DFT results

Ca3In2Sb4 (Pnnm) by SevenNet-0 (machine-learned potential) -> bulk modulus K 31 GPa
CoNiAl (F-43m) by SevenNet-0 (machine-learned potential) -> bulk modulus K 144 GPa
MgCdZn2O4 (P3m1) by PBEsol -> bulk modulus K 134 GPa
Al3PAs2 (I-4m2) by PET-OMAD-S (machine-learned potential) -> bulk modulus K 72 GPa
ordered Ta0.5Nb0.5C (P-6) by PET-OMAD-S (machine-learned potential) -> bulk modulus K 266 GPa
TaC (tantalum carbide) (P-62m) by LDA -> bulk modulus K 290 GPa; vs experiment: TaC (rock salt, Fm-3m): bulk modulus = 283 GPa (single crystal, from measured single-crystal elastic constants)
YHfFe4 (F-43m) by PET-OMat-S (machine-learned potential) -> bulk modulus K 90 GPa
In3GaAlAs5 (R3m) by MACE-MPA-0+D3(BJ) (machine-learned potential) -> bulk modulus K 61 GPa
Gd2O3 (gadolinium oxide) (P-4m2) by r²SCAN -> bulk modulus K 111 GPa; vs experiment: Gd2O3 (Ia-3): bulk modulus = 125 GPa (powder, equation of state)
ordered AlP0.5As0.5 (P213) by GFN1-xTB (tight binding) -> bulk modulus K 67 GPa
Ca3O2Se (P-3m1) by PBEsol -> bulk modulus K 84 GPa
Ga3Al3As5Sb (P3m1) by r²SCAN -> bulk modulus K 70 GPa